| crystal | space group | system | method | remark | result | measured |
|---|---|---|---|---|---|---|
| BiGd6O12 (21-34) | R-3 | top layer GdO3, then Gd4BiO6 | DFT-r2SCAN | - | scalar surface stress ½ Tr f (positive if tensile) 0.6 N/m | - |
| FeBiLaCaO6 (001) | Pc | top layer a half layer of O, then BiFe | DFT-r2SCAN | - | work function 3.86 eV | - |
| zinc-blende Si0.5Ge0.5 | - | defect pair of a Sb-for-Si substitution and an interstitial F atom (Sb_Si–F_i), ordered alloy phase | DFT-r2SCAN | F_i can rearrange into a lower defect | binding energy Eb (isolated defects minus complex) for Sb_Si^+ + F_i^- → (Sb_Si-F_i)^0 0.40 eV | - |
| ordered MgSn0.5Si0.5P2 | I-4 | P vacancy (V_P) | DFT-HSE06 | further charges may be stable | (3+/+) transition level above the valence band 0.16 eV; (3+/+) transition level below the conduction band 2.18 eV; (+/0) donor level above the valence band 1.24 eV; (+/0) donor level below the conduction band 1.10 eV; (0/-) acceptor level above the valence band 1.58 eV; (0/-) acceptor level below the conduction band 0.77 eV | - |
| C12H12CdCl2N2O2 | P-1 | Cd vacancy (V_Cd) | r²SCAN+rVV10 with HSE06 band edges | further charges may be stable | (2+/+) double donor level above the valence band 0.86 eV; (2+/+) double donor level below the conduction band 2.78 eV; (+/0) donor level above the valence band 1.06 eV; (+/0) donor level below the conduction band 2.59 eV; (0/2-) transition level above the valence band 2.22 eV; (0/2-) transition level below the conduction band 1.42 eV | - |
| LuCr0.75Ni0.25O3 | Pnma | chemically disordered alloy | r²SCAN+U | - | site-averaged size of the atomic-sphere spin moment on chromium 2.29 Bohr magnetons; site-averaged size of the atomic-sphere spin moment on nickel 1.48 Bohr magnetons | - |
| CuYBaSe3 | Cmcm | Mg-for-Cu substitution (Mg_Cu), at the chemical potential limit most favorable to the defect | r²SCAN+rVV10 with HSE06 band edges | further charges may be stable | formation energy with the Fermi level at midgap 0.34 eV | - |
| Fe0.031B0.969As | F-43m | chemically disordered alloy | DFT-r2SCAN | - | ΔE_mix 32.0 meV atom⁻¹; regular-solution coefficient of the mixing energy 2.113 eV per shared site; net spin magnetic moment per atom 0.02 Bohr magnetons per atom; density ρ 5.23 g/cm3; V/V_Vegard − 1 -0.3 % | - |
| tetragonal Pb3O4 | - | - | DFT-r2SCAN | - | mean atomic volume 18.8 Å³ per atom | volume 18.20 Å³/atom (293 K, diffraction) |
| double perovskite MnCoY2O6 (10-1) | - | top layer O, then O and O, from the bulk band edges | r²SCAN+U | - | electron affinity (EA) 3.86 eV | - |
| VAgTeO5 (001) | P21/c | top layer a half layer of O, then Te, Ag, O, O, O, V, a half layer of O and 2 O | DFT-r2SCAN | - | out-of-plane displacement of outer oxygen atoms (positive away from the slab centre) -0.27 Å | - |
| Al2Tb3 (101) | P42/mnm | top layer Tb, then Al | DFT-r2SCAN | - | work function 3.26 eV | - |
| Mn3Ni2O8 (31-1) | C2/m | top layer O, then MnO2, from the bulk band edges | r²SCAN+U | - | E_vac − E_VBM 6.86 eV | - |
| Sc2Pt2In | P4/mbm | (100) surface, ending in half a plane of In over Pt | DFT-r2SCAN | - | work function 4.13 eV | - |
| MoMg3N4 | Pmn21 | Mo vacancy (V_Mo) | r²SCAN with HSE06 band edges | further charges may be stable | (0/-) acceptor level above the valence band 3.29 eV; (0/-) acceptor level below the conduction band 0.96 eV; (-/2-) double acceptor level above the valence band 3.76 eV; (-/2-) double acceptor level below the conduction band 0.50 eV | - |
| HfGe2O6 | C2/c | O vacancy, site 8f at 0.13 0.49 0.95, in the growth that favours it most | r²SCAN with HSE06 band edges | - | formation energy with the Fermi level at midgap 0.47 eV | - |